* ScTaO4 [Cmc21]: HSE06 hybrid DFT computed bandgap energy 5.21 eV
* tetragonal CaCu4Sn2 [I4/mcm], (101) surface: r2SCAN meta-GGA surface energy σ 1.03 J/m^2
* monoclinic CsKGeS2 [C2/m]: r²SCAN+rVV10 E_form -1.02 eV atom⁻¹
* tetragonal Li2ZnSnO4 [I-4m2], (100) surface: PET-MAD, on structures that it relaxed and DFT didn't (remark: on (100), N next to Sn, H to O) NH3 dissociation final-state energy EFS (adjacent fragments, ML potential energies and geometries) -0.58 eV
* orthorhombic Ti3MoRe2 [Cmmm], (111) surface: r2SCAN meta-GGA surface energy σ 2.81 J/m^2
* orthorhombic LaScSe3 [Pnma]: HSE06 hybrid DFT E_form -2.10 eV atom⁻¹
* tetragonal MgCd4Te5 [I-4m2], (001) surface: r2SCAN meta-GGA surface energy σ 0.35 J/m^2
* rhombohedral ZnAlAsS [R3m]: r2SCAN meta-GGA volume 21.2 Å3/atom
* tetragonal Ag3GeTe4 [I-42m], (001) surface: RPBE (remark: relaxed again to a volume 10% larger than its try's) adsorption energy of atomic hydrogen at the GGA-RPBE level 0.16 eV
* rhombohedral Ca3Cu2Al7 [R-3m], (0001) surface: r2SCAN meta-GGA work function 2.91 eV
* orthorhombic AgAsS [Pnma]: r2SCAN meta-GGA mass density 5.08 g/cc, decomposition energy ΔEd (compound minus competing phases) 17 meV/atom, cohesive energy (E_coh) 3.02 eV atom⁻¹
* triclinic Ag16Cd8RhSi7O32 [P1]: r²SCANh computed bandgap energy 1.21 eV
* monoclinic NaInW2O8 (sodium indium double tungstate) [P2/c]: r2SCAN meta-GGA volume 12.3 Å3/atom; vs measured: volume 12.27 Å³/atom (diffraction)
* orthorhombic Nb12InSn3 [Pmmm], (212) surface: DFT (PBEsol) work function 4.05 eV
* perovskite gadolinium scandium oxide: PBEsol ΔSCF Stokes shift of Ce(III) luminescence 0.58 eV
* CeIrSi2 [Cmcm]: r2SCAN meta-GGA E_form -1.00 eV atom⁻¹
* orthorhombic TmGaS3 [Ama2]: r²SCAN+rVV10 (remark: 4f moments left out) magnetic moment 0.00 Bohr magnetons per atom
* orthorhombic WNi3 [Pmmn]: r²SCAN+rVV10 computed bandgap energy 0.00 eV
* cubic ZrNi4Ir [F-43m]: r2SCAN meta-GGA computed bandgap energy 0.00 eV
* triclinic Sr4Sn11WO16 [P1]: r2SCAN meta-GGA largest atomic magnetic moment 0.47 Bohr magnetons, μ_0M_s 0.00 T, energy change from FM to the most stable non-FM ordering -6 meV per magnetic atom
* WMn3Ni12 [Im-3m]: r2SCAN meta-GGA bulk modulus B0 200 GPa
* tetragonal Ba3SiO5 (tribarium silicate) [I4/mcm], element: O, face: (1 0 0): r2SCAN meta-GGA energy to create one oxygen vacancy on a crystal facet 5.97 eV
* tetragonal Ti4NiAg [P4/mmm]: r2SCAN meta-GGA mass density 6.27 g/cc, decomposition energy ΔEd (compound minus competing phases) -2 meV/atom, cohesive energy (E_coh) 4.54 eV atom⁻¹, Fermi-level density of states 0.68 per eV per atom
* rhombohedral ZnSnF6 (zinc hexafluorostannate) [R-3]: HSE06 hybrid DFT computed bandgap energy 6.40 eV